## GeS, neutral sulfur vacancy in a sheet, 32-atom supercell
HISS results
remark: doubtful
conduction band minimum below the vacuum level: 4.44 eV

## InZn$_{4}$Pt$_{3}$Sr$_{2}$ (space group C222), cadmium substituting for zinc (site 1 of 3), 1 out of 12
PBEsol results
energy of substitution: 0.38 eV

## sanmartinite (WZnO$_{4}$)
HSE06 results
average volume per atom: 11.1 Å3/atom
measured: volume 11.07 Å³/atom (293 K, diffraction)

## Ni$_{2}$B (space group I4/mcm), tellurium substituting for boron, 1 out of 8
r²SCAN results
a: 5.101 Å
cell parameter along the c axis: 4.358 Å
mean dopant-site bond length (CN = 10): 2.430 Å
relative variation of the volume per atom: 10.74 %

## Zr$_{7}$P$_{4}$ (space group P$\bar{1}$), selenium substituting for phosphorus (site 4 of 4), 1 out of 16
SOGGA results
remark: doubtful: it includes the strain energy of another functional's geometry
energy of substitution: 0.44 eV

## Bi$_{2}$Te$_{3}$, neutral bismuth vacancy (6-fold site) in a sheet, 30-atom supercell
BLYP results
remark: doubtful
work function: 3.73 eV

## Ba2SrSb2 (space group P-3m1), (10-11) surface, 12.3 Å film
LDA results
remark: doubtful: it includes the strain energy of another functional's geometry
surface energy σ: 0.51 J m-2

## WSiGe (space group P3$_{2}$12)
PET-OMAD-S (machine-learned potential) results
Voigt–Reuss–Hill shear modulus: 122.7 GPa
Hill Young's modulus E$_{H}$: 306.2 GPa
maximum phonon frequency at Γ (simulation cell): 359.7 cm^-1
excess enthalpy over a mechanical mixture of P6222 WSi$_{2}$ and P6222 WGe$_{2}$: 27.60 meV per atom
ν$_{VRH}$: 0.248
aggregate compressional wave velocity V$_{P}$: 5.724 km/s

## CuPd$_{2}$Pt$_{3}$ (space group P$\bar{3}$m1), (10$\bar{1}$0) surface, 7.1 Å thick film
r²SCAN results
work function: 5.27 eV

## InGa7N8 (space group Pm), O substituting for N (site 7 of 8), 1 in 16
LDA results
remark: doubtful: it includes the strain energy of another functional's geometry
energy of substitution: -1.08 eV

## GaCoMo (space group F$\bar{4}$3m), iridium substituting for cobalt, 1 out of 8
r²SCAN results
energy of substitution: -0.38 eV

## Ti4Al3 (space group P63/m), (0001) surface, 9.0 Å film
PBEsol results
electronic density of states near the Fermi level (within about 0.2 eV): 1.128 states/eV per atom

## InCdCsP$_{2}$ (space group C2/m), (1 0 0) surface, 20.5 Å thick film
rev-vdW-DF2 results
remark: doubtful: it includes the strain energy of another functional's geometry
surface energy σ: 0.35 J m-2

## CdGdCsSe$_{3}$ (space group Cmcm)
HSE06 results
calculated largest gap near E$_{F}$: 2.969 eV
calculated E$_{LUMO}$ − E$_{HOMO}$: 2.969 eV
largest on-site spin moment: 7.036 μ_B
measured: band gap 2.6 eV (single crystal, (010) face)

## BiSnSe$_{3}$ (space group P2$_{1}$/m), (0 1 0) surface, 8.1 Å thick film
HSE06 results
conduction band minimum below the vacuum level: 3.88 eV

## SnCuCa (space group P4/nmm), (1 0 0) surface, 4.4 Å thick film
PET-OMat-S (machine-learned potential) results
surface energy σ: 0.73 J m-2

## InSc$_{2}$Cu$_{3}$O$_{6}$ (space group C2/m)
optPBE-vdW results
θ$_{D}$^el: 396.1 K

## SrNi3Si2 (space group P63/mmc), neutral Ni-on-Si antisite, 36-atom cell, from the pure elements
r²SCAN results
ΔE$_{f}$: 2.19 eV

## MgIr2 (space group P63/mmc), (10-10) surface, 13.4 Å film
r²SCAN results
work function: 4.19 eV

## GaLa$_{3}$O (space group P4/mmm), neutral hydrogen interstitial, 25-atom supercell
r²SCAN results
electronic density of states near the Fermi level (within about 0.4 eV): 0.794 states/eV per atom

## Sn$_{2}$AlPt$_{9}$ (space group P4/mmm), zinc substituting for platinum (site 3 of 4), 1 out of 36
r²SCAN+rVV10 results
electronic density of states near the Fermi level (within about 0.4 eV): 0.340 states/eV per atom

## VB (space group P2$_{1}$/m)
AM05 results
electronic density of states near the Fermi level (within about 0.4 eV): 0.333 states/eV per atom

## Zn$_{4}$CdMg$_{2}$O$_{7}$ (space group R3m), neutral zinc vacancy (site 3 of 4), 42-atom supercell
vdW-DF-cx results
remark: doubtful: the moment doesn't fit the electron count, so bands are partly filled on this k-mesh
net magnetic moment of the simulation cell (spin only): 1.751 μ_B
largest on-site spin moment: 0.297 μ_B

## CaYPd8B2 (space group P-31m), neutral Y-on-Pd antisite (13-fold site), 36-atom cell, from the pure elements
LDA results
remark: doubtful: it includes the strain energy of another functional's geometry
ΔE$_{f}$: 0.25 eV